Simulation summary

At the LDA level, the (11-20) surface plane of trigonal ordered Ga0.5Al0.5N (No. 156) (9.4 Å slab) shows an electron affinity χ of 3.7 eV.
At the revPBE level, the (11-20) surface plane of rhombohedral CoAg (No. 166) (5.4 Å slab) shows a vacuum work function of 3.8 eV.
At the r²SCAN level, Al4In2P2As3Sb (Cm) shows a volume of 25 Å³ per atom.
According to PET-OMat-S (machine-learned potential), a neutral missing Si atom (next to 2 Co, 1 Pd, 1 Ru and 6 Si) in monoclinic RuCoPd2Si8 (No. 10) (24-atom cell, chemical potentials of the pure elements) (remark: doubtful: it relaxed to a cell whose proportions differ from the given one's by over 8%) has an E_f of 1.7 eV.
At the r²SCAN+SOC level, the neutral Pt self-interstitial in orthorhombic PtPdGeSi (No. 26) (32-atom cell, chemical potentials of the pure elements) (remark: doubtful: it includes the strain energy of another functional's geometry) shows an E_f of 1.1 eV.
According to r²SCAN+rVV10, a neutral P vacancy (4-fold site) in InBP2 (P3m1) (36-atom cell, from the pure elements) has an E_f of -0.1 eV.
According to rev-vdW-DF2, a sheet of orthorhombic PdS2 (No. 61) (thickness of 2 layers) has a calculated VBM–CBM gap of 0.6 eV. In the lab, bulk PdS2 (Pbca) shows a band gap of 0.7 eV.
At the PBE level, Br incorporated on the S sublattice (site 5 of 7) in trigonal ordered MoS1.75Se0.25 (No. 156) (doped with 3.57% bromine) (remark: doubtful) shows a total magnetic moment per cell of 0.161 Bohr magnetons and a maximum atom-resolved spin moment of 0.040 Bohr magnetons.